Lu2Sc2S3O4 in Amm2 by mTASK -> hole effective mass m_h* harmonically averaged over directions 0.766 m_0
V2Zn5In in #21 by PET-OMat-S (machine-learned potential) -> bulk modulus B_0 73 GPa
C54 TiSi2 in Fddd by DFT-r2SCAN -> bulk resistivity at room temperature 11 μΩ·cm; vs experiment: resistivity = 16.1 μΩ cm
Cd6Se2Te3S in C2 by DFT-PBEsol -> volume 24 Å³ per atom
Na2YBiO4 in #10, at 2.5 GPa by HSE12 -> calculated band-gap energy 3.5 eV
CaAgI2Br in #5 by DFT-PBEsol -> bulk modulus B_0 26 GPa
CaNi3Al2 in P6/mmm, at 8 GPa by DFT (LDA) -> volume 13 Å³ per atom
ordered YOBr0.5I0.5 in #99, +2.25% shear strain between [110] and [001] by TPSS -> calculated E_g^dir 3.997 eV
La2EuCaMg2 in #139 by DFT-PBEsol -> aggregate shear-wave velocity V_S 1.891 km/s, θ_D from elastic constants 195.0 K
SrPtNi in #74 by DFT-PBEsol -> volume 18 Å³ per atom
Hf4AsC2S in #187 by MACE-MPA-0 (machine-learned potential) -> wavenumber of the lowest-lying optical phonon at the Brillouin zone centre (negative if imaginary) 60.05 cm⁻¹
Ti6Mo3WAl2 in I4mm by BEEF-vdW -> enthalpy of formation -0.2 eV atom⁻¹
Au2Cu3In in #187, on the lattice of Au2Ag3In by DFT (LDA) -> calculated band-gap energy 0.0 eV
Sn8CSi in #82 by PET-OMAD-S (machine-learned potential) -> enthalpy of formation 0.3 eV atom⁻¹
CoPtGe in #216 by DFT-HSE06 (remark: doubtful: a missing or small moment may come from starting with too little spin, or none) -> enthalpy of formation -0.1 eV atom⁻¹
Ba10CaLa in #139 by DFT-r2SCAN -> D_calc 3.580 g/cc, mean nearest-neighbour distance 4.226 angstrom, length of lattice vector a 6.895 angstrom, cell length c 30.29 angstrom, mean interatomic distance between calcium and its 8 nearest neighbouring atoms 4.111 angstrom, mean interatomic distance between lanthanum and its 8 nearest neighbouring atoms 4.111 angstrom
Sc3Te2Se in #164, -4.5% uniaxial strain along [0001] by DFT-r2SCAN -> calculated band-gap energy 0.0 eV
LaCu2Au in #123, on the lattice of LaPd2Au by DFT-HSE06 -> calculated band-gap energy 0.0 eV
Mg2ZnO3 in #129 by DFT-PBEsol -> enthalpy of formation -2.3 eV atom⁻¹
Ag2InAlO2Se2 in P1 by DFT-HSE06 -> calculated E_g^dir 1.397 eV
AgNiZn2 in #123, on the lattice of RhNiZn2 by DFT-r2SCAN -> wavenumber of the lowest-lying optical phonon at the Brillouin zone centre (negative if imaginary) 60.98 cm⁻¹
hexagonal diamond Si in P63/mmc, +0.75% biaxial strain in the (0001) plane by DFT-r2SCAN -> wavenumber of the lowest-lying optical phonon at the Brillouin zone centre (negative if imaginary) 110.3 cm⁻¹, isotropic average of the lattice thermal conductivity tensor at 300 K 124.0 W/(m·K), κ_L (⊥ c, 300 K) 129.2 W/(m·K), c-axis lattice thermal conductivity at 300 K 113.8 W/(m·K), average lattice thermal conductivity of the isotopically pure crystal at 300 K 132.1 W/(m·K); vs experiment: unstrained Si (diamond cubic, Fd-3m): thermal conductivity = 150 W/(m K) (300 K); unstrained Si (diamond, Fd-3m): thermal conductivity = 1.5 W/(cm K)
sodium hydrogen selenide (NaHSe) in #160 by DFT-PBEsol -> calculated E_g^dir 2.395 eV
LaTlSSe in #187, on the lattice of YTlSSe by DFT-r2SCAN -> mean nearest-neighbour distance 2.955 angstrom, average La-site bond length (6 nearest neighbors) 2.894 angstrom
ordered Cs0.4Li0.6H in #12 by DFT-HSE06 -> calculated E_g^dir 4.114 eV
NbMoCu6 in P4/mmm, on the lattice of NbMoAl6 by DFT-r2SCAN -> magnetic moment per atom 0.2 μ_B/atom
LiGaSn2O6 in #146 by DFT-PBEsol -> conduction-band effective mass 0.27 m_0
NaCaLaBr6 in #143 by DFT-PBEsol (remark: doubtful) -> hole effective mass m_h* harmonically averaged over directions 0.836 m_0
ZnO2 in Pa-3, -4.5% biaxial strain in the (001) plane by WC -> calculated band-gap energy 2.1 eV; vs experiment: ZnO2 (Pa-3): band gap = 4.6 eV (nanostructure, optical absorption)
Cs3LaIn2S6 in #8 by DFT-r2SCAN -> volume 29 Å³ per atom
LaCr2Si2C in P4/mmm, +1% uniaxial strain along [001] by DFT-PBEsol -> density of states within about 0.2 eV of the Fermi energy 0.729 states/eV per atom, strain energy per atom 1.139 meV atom⁻¹, uniaxial stress (tension positive) 2.510 GPa
β-lutetium pyrosilicate, at 4 GPa by DFT-r2SCAN -> length of lattice vector a 6.725 angstrom, lattice constant b 8.723 angstrom, cell length c 4.687 angstrom, D_calc 6.394 g/cc, mean nearest-neighbour distance 1.721 angstrom, min. O–1NN distance 1.613 angstrom; vs experiment: Lu2Si2O7 (C2/m): a = 6.762, b = 8.835, c = 4.711 Å (293 K, X-ray diffraction, on the paper's own axes); Lu2Si2O7 (thortveitite type, monoclinic, C2/m) at ambient pressure: density = 6.23 g/cm³